Computed values

Ru₄Mn₃NaO₁₂ (space group Im3̄, No. 204) was studied in r²SCAN, where its largest single-site spin moment (m_max) equals 3.860 μB.

Within SevenNet-0+D3(BJ) (machine-learned potential), ZnAl2S4 (space group Fd-3m) is found to have a volume of 17.7 Å³ per atom. Experiment gives ZnAl2S4 (Fd-3m) a volume of 17.88 Å³/atom (diffraction).

BiLiTeO₆ (space group Imma, No. 74) was studied in r²SCAN, where its calculated direct band gap equals 0.842 eV.

Within GGA-PBEsol, Al₂RuLa₃O₉ (space group Cmmm, No. 65) is found to have a density of states within about 0.4 eV of the Fermi energy of 0.173 states/eV per atom and an electron spin polarization in an energy window around EF of -4.80 %.

Within PET-OMAD-S+D3(BJ) (machine-learned potential), a sheet of PtSnSe₄ (-1.2% in-plane uniaxial strain perpendicular to the shortest lattice vector) (remark: without LO-TO splitting) is found to have a highest Γ-point phonon frequency of 238 cm-1.

Zn₂Cs₂Sb₂SeS₅ (space group Cm, No. 8) was studied in LDA, where its directionally averaged hole effective mass (harmonic mean) equals 0.827 mₑ.

Mg₆SSe₅ (space group R3, No. 146) was studied in r2SCAN+D3(BJ), where its calculated E_gap equals 3.50 eV.

Within WC, CuCo (space group P3m1, No. 156) ((0001) biaxial strain, ε∥ = +1.5%, ε⊥ = 0) is found to have a density of states within about 0.2 eV of the Fermi energy of 0.723 states/eV per atom, an electron spin polarization in an energy window around EF of -53.27 % and a largest single-site spin moment (m_max) of 1.676 μB.

Within rev-vdW-DF2, WSSe (space group P6̄m2, No. 187) (P6̄m2 chemical order, 5% hetero-pairs) (remark: doubtful: it includes the strain energy of another functional's geometry) is found to have a total energy with respect to the P6̄m2 configuration with 30% unlike-atom pairs of -1.199 meV per atom.

titanium orthosilicate (TiSiO₄) (space group F4̄3m, No. 216) was studied in B3LYP, where its calculated direct band gap equals 6.144 eV.

Au₅Ba (space group P6/mmm, No. 191) (+1.5% [11̄00] uniaxial strain) was studied in r²SCAN, where its strain energy per atom equals 0.096 meV per atom and its uniaxial stress (tension positive) equals 0.172 GPa.

HfTaMoC3 (space group P-3m1) (-2.25% uniaxial strain along [11-20]) was studied in revTPSS, where its calculated E_gap equals 0.00 eV.

Within r2SCAN+rVV10, cubic zirconium dioxide (space group Fm3̄m, No. 225) is found to have an electron effective mass of 0.84 mₑ.

Within MACE-MPA-0 (machine-learned potential), SnGe₉ (space group Imm2, No. 44) (remark: without LO-TO splitting) is found to have a highest Γ-point phonon frequency of 262 cm-1.

AlGaN₂ (space group Pmn2₁, No. 31) was studied in r²SCAN, where its formation enthalpy equals -1.18 eV/atom.

SiGe (space group Pmna, No. 53) was studied in GW (G0W0 from PBE), where its calculated E_gap equals 0.89 eV. Experimentally, Si0.5Ge0.5 (alloy, amorphous) has an optical gap of 1.43 eV (film, hydrogenated a-Si,Ge:H, about 50 at.% Ge, magnetron sputtered, Tauc plot).

Within PET-MAD-S 1.6 (machine-learned potential), Ti₇ZrN₄ (space group Amm2, No. 38) (-1% [001] uniaxial strain) is found to have a volume of 12.7 Å³ per atom.

Within PET-OMat-S (machine-learned potential), RhRu₉ (space group P6̄m2, No. 187) ((0001) plane strained biaxially by -1.2%) is found to have a strain energy per atom of 7.809 meV per atom and a mean in-plane stress (negative in compression) of -7.704 GPa.

Within r²SCAN, fcc gold is found to have a C44 of 25.75 GPa. Measurements on it find a C44 of 42 GPa (fcc, 298 K).

triiron silicide (Fe₃Si) (space group Pm3̄n, No. 223) was studied in GGA-PBEsol, where its magnetization M equals 1.58 μB per atom. As measured, Fe3Si (D0_3, Fm-3m) has a saturation moment per atom of 1.15 μB (polycrystal, 300 K, MPMS magnetometry).

Within GGA-PBE, Zn₂CdMg₃O₆ (space group P3m1, No. 156) is found to have a volume of 13.0 Å³ per atom.

Within GFN1-xTB (tight binding), In2AsP (space group P-4m2) (+2.4% biaxial strain in the (001) plane, other dimensions held) (remark: without LO-TO splitting) is found to have a highest Γ-point phonon frequency of 300 cm-1.

B2 iron rhodium (space group Pm3̄m, No. 221) ((001) plane strained biaxially by -1.5%) was studied in r²SCAN, where its volume equals 13.2 Å³ per atom. When unstrained FeRh (Pm-3m) is measured, the volume is 13.41 Å³/atom (diffraction).

Within GGA-PBE, β-iron monoboride is found to have a volume of 8.0 Å³ per atom. When FeB (Pnma) is measured, the volume is 8.23 Å³/atom (300 K, diffraction).